Simulation summary

the GaInO3 (11-20) surface (R3c) (10.5 Å film) was studied in HSE06@PBE, where its VBM depth below vacuum equals 8.30 eV. the AlGaMgO4 (11-20) surface (R3m) (6.3 Å film) was studied in LDA, where its VBM depth below vacuum equals 6.47 eV. the As2In6P3Sb (10-10) surface (P31m) (19.5 Å film) was studied in HSE06, where its VBM depth below vacuum equals 5.15 eV. Within rev-vdW-DF2, an ultrathin sheet of α-SeSn (1 layer) is found to have a VBM depth below vacuum of 4.48 eV. In the lab, SeSn (orthorhombic (GeS-type, Pnma)) shows an ionisation energy of 4.92 eV ((100) face, XPS secondary cut-off). The (11-20) surface of wurtzite CuCl (P63mc) (5.6 Å film) was studied in PBE+D3(BJ), where its VBM depth below vacuum equals 5.47 eV. Within rSCAN, an ultrathin sheet of Ga6SSe3Te2 is found to have a VBM depth below vacuum of 5.95 eV. Within PBE, the LuORbS (11-20) surface (R3m) (7.4 Å film) is found to have a VBM depth below vacuum of 4.23 eV. Within LDA, an ultrathin sheet of ClIn2N (Pmn2_1) (1 layer) is found to have a VBM depth below vacuum of 5.87 eV.